| Compound | Space group | Case | experimental value | Method | Remark | Result |
|---|---|---|---|---|---|---|
| BiKO2 | R-3m | - | - | BLYP | - | hole mass (harmonic mean over directions) 2.323 m_e |
| ordered Na0.75Li0.25S | P-3m1 | under biaxial strain of -1.2% in the (0001) plane | - | DFT (PBEsol) | doubtful | hole mass (harmonic mean over directions) 1.495 m_e |
| ordered Si0.5Ge2.5N4 | Pm | - | - | DFT (r2SCAN) | doubtful | hole mass (harmonic mean over directions) 7.401 m_e |
| 10H-carborundum | P3m1 | ε_[1-100] = +3.6%, uniaxial | unstrained SiC (4H, P63mc): hole mass 1 m_e (density-of-states) | GFN1-xTB (tight binding) | - | hole mass (harmonic mean over directions) 1.014 m_e; energy relative to the unstrained cell 15.53 meV/atom; uniaxial stress, positive in tension 12.19 GPa |
| normal spinel dizinc stannate | - | - | - | DFT (PBE) | doubtful | hole mass (harmonic mean over directions) 1.641 m_e |
| Ga2Al2SnO8 | C2/m | +2% biaxial strain in the (100) plane, other dimensions held | - | DFT (PBEsol) | doubtful | hole mass (harmonic mean over directions) 3.141 m_e |
| Al2GaInO6 | R3 | under biaxial strain of +2% in the (0001) plane | - | PBE+D3 | doubtful | hole mass (harmonic mean over directions) 1.826 m_e |
| Hg2TeO3 | Pma2 | - | - | PBE+D3(BJ) | - | hole mass (harmonic mean over directions) 0.783 m_e |
| O6ScY3 | R3 | - | - | DFT (PBEsol) | doubtful | hole mass (harmonic mean over directions) 1.553 m_e |
| cubic lead zirconium oxide | - | - | - | GLLB-SC | - | hole mass (harmonic mean over directions) 0.611 m_e |
| NbO8TaY2 | P2 | at p = 12 GPa | - | DFT (PBE) | - | hole mass (harmonic mean over directions) 1.854 m_e |
| La2ScAlO6 | I4/m | - | - | PW91 | - | hole mass (harmonic mean over directions) 0.946 m_e |
| Ge3C5 | P-43m | - | - | DFT (r2SCAN) | - | hole mass (harmonic mean over directions) 0.481 m_e |
| h-BN | P63/mmc | +1.5% shear strain between [11-20] and [1-100] | - | rev-vdW-DF2 | doubtful | hole mass (harmonic mean over directions) 0.957 m_e |
| In2AlGaS6 | P1 | - | - | DFT (PBEsol) | doubtful | hole mass (harmonic mean over directions) 0.767 m_e |
| HfZr3O8 | Pm | - | - | revTPSS | - | hole mass (harmonic mean over directions) 2.224 m_e |
| AlCu2O4Sc | P-3m1 | - | - | PBE+U+D3(BJ)-ATM | - | hole mass (harmonic mean over directions) 2.574 m_e; shear modulus (Hill average) 51.42 GPa; Young's modulus (Hill average) 138.3 GPa; elastic constant C11 226.5 GPa; elastic constant C12 76.19 GPa |
| S4Se3Zn7 | R3m | - | - | DFT (PBE) | - | hole mass (harmonic mean over directions) 0.371 m_e |
| Ga2PAs | Pmn21 | - | - | DFT (PBEsol) | - | hole mass (harmonic mean over directions) 0.153 m_e |
| dipotassium tritelluride | Pnma | +1.2% [010]/[001] shear strain | - | PBE+D3(BJ) | - | hole mass (harmonic mean over directions) 1.446 m_e; energy relative to the unstrained cell 0.124 meV/atom; shear stress 0.091 GPa |
| AlGa5P6 | P3m1 | ε_[1-100] = +0.5%, uniaxial | - | DFT (PBEsol) | - | hole mass (harmonic mean over directions) 0.258 m_e |
| N3Sc2Y | P-3m1 | - | - | DFT (r2SCAN) | - | hole mass (harmonic mean over directions) 0.361 m_e; shear modulus (Hill average) 147.4 GPa; Young's modulus (Hill average) 353.1 GPa; elastic constant C11 390.3 GPa; elastic constant C12 100.3 GPa |
| InGaZnO4 | R3m | - | - | DFT (PBE) | doubtful | hole mass (harmonic mean over directions) 1.009 m_e |
| C9Ge5SiSn3 | P31m | under biaxial strain of -2% in the (0001) plane | - | GLLB-SC | - | hole mass (harmonic mean over directions) 0.420 m_e |
| ordered Hf0.5Zr0.5O2 | Pc | - | - | DFT (PBEsol) | - | hole mass (harmonic mean over directions) 1.931 m_e |
| PdTe2 | - | sheet | - | WC | doubtful | hole mass (harmonic mean over directions) 1.117 m_e |
| LiNa3Nb4O12 | C2 | - | - | DFT (r2SCAN) | - | hole mass (harmonic mean over directions) 3.362 m_e |
| Al4SbAs2P | P-42m | - | - | DFT (LDA) | - | hole mass (harmonic mean over directions) 0.235 m_e |
| caesium lead iodide | I4/mcm | ε_[100] = +2.4%, uniaxial | - | PBE+D3 | - | hole mass (harmonic mean over directions) 0.198 m_e |
| B4GaP5 | Cm | under biaxial strain of -1.2% in the (001) plane | - | LAK | doubtful | hole mass (harmonic mean over directions) 0.309 m_e |
| HfGePbO6 | P2 | - | - | DFT (PBEsol) | doubtful | hole mass (harmonic mean over directions) 4.647 m_e |
| cubic perovskite cesium lead tribromide | - | under biaxial strain of +1.5% in the (001) plane | unstrained CsPbBr3 (Pnma): hole mass 0.26 m_e (angle-resolved photoelectron spectroscopy) | LAK | - | hole mass (harmonic mean over directions) 0.230 m_e; mean in-plane stress, positive in tension 0.769 GPa |